crystal & symmetry & system & observed & functional & remark & result \\
\hline
trigonal B$_{2}$PSb & P3m1, #156 & (11$\bar{2}$0) face, t$_{film}$ = 6.9 Å & - & GGA-PBEsol & doubtful: it includes the strain energy of another functional's geometry & surface formation energy 1.01 J/m² \\
trigonal Li$_{3}$LaCSe & P3m1, #156 & (11$\bar{2}$0) face, t$_{film}$ = 6.1 Å & - & AM05 & - & E$_{vac}$ − E$_{CBM}$ 1.82 eV \\
rhombohedral zinc silicon nitride & R3m, #160 & (11$\bar{2}$0) face, t$_{film}$ = 6.1 Å & - & GGA-PBE & - & calculated minimum direct band gap 1.510 eV \\
monoclinic ordered SnGe$_{0.5}$Si$_{1.5}$N$_{4}$ & Pm, #6 & V$_{Si}^{×}$ (site 2 of 3), 28-atom cell, chemical potentials of the pure elements & - & GGA-PBE & - & E$_{form}$ 9.00 eV \\
triclinic WAl$_{4}$ & P1, #1 & V$_{Al}^{×}$ (site 1 of 7), 30-site supercell & - & GGA-PBEsol & doubtful: it relaxed to a cell whose proportions differ from the given one's by over 8% & mean density of states in a window of roughly ±0.4 eV centred on E$_{F}$ 0.419 states/eV per atom \\
monoclinic ordered Ta$_{0.5}$Nb$_{0.5}$W & C2/c, #15 & (001) face, t$_{film}$ = 6.9 Å & - & GGA-PBE & - & work function 4.68 eV \\
tetragonal ScV$_{4}$N$_{5}$ & P4/mmm, #123 & - & - & HSE & - & calculated band-gap energy 0.00 eV \\
orthorhombic titanium dioxide & Pnma, #62 & (001) face, t$_{film}$ = 9.0 Å & TiO2 (P42/mnm): ionisation energy = 7.36 eV (single crystal, (001) face, photoelectron spectroscopy) & GGA-PBEsol & - & IP 6.65 eV \\
hexagonal HfWN$_{2}$ & P$\bar{6}$m2, #187 & Mo$_{W}$, on 1 of 9 sublattice sites & - & PET-OMat-S (machine-learned potential) & - & ΔE$_{sub}$ -0.19 eV \\
ZrTiNbN3 & Imm2 & (010) surface, 8.8 Å film & - & r²SCAN & - & surface formation energy 1.49 J/m² \\
tetragonal Ti$_{4}$CN$_{3}$ & P4/mmm, #123 & (110) face, t$_{film}$ = 8.5 Å & - & PET-OMat-S (machine-learned potential) & - & surface formation energy 1.16 J/m² \\
orthorhombic TaW & Cmme, #67 & (110) face, t$_{film}$ = 9.2 Å & - & r²SCAN & - & mean density of states in a window of roughly ±0.2 eV centred on E$_{F}$ 0.950 states/eV per atom \\
Y2CH2 & P-3m1 & (11-20) surface, 5.4 Å film & - & GGA-PBEsol & - & calculated band-gap energy 0.00 eV \\
cubic NiCuAl & F$\bar{4}$3m, #216 & (110) face, t$_{film}$ = 7.9 Å & - & GGA-PBE & - & average nearest-neighbor distance 2.368 Å; film thickness (nucleus to nucleus) 6.087 Å; smallest interatomic separation 2.339 Å \\
monoclinic In$_{3}$PAsSb & Cm, #8 & - & - & optB86b-vdW & - & calculated band-gap energy 0.00 eV \\
CuPt-ordered Ga2PAs & R3m & (11-20) surface, 5.9 Å film & - & GGA-PBEsol & - & IP 5.18 eV \\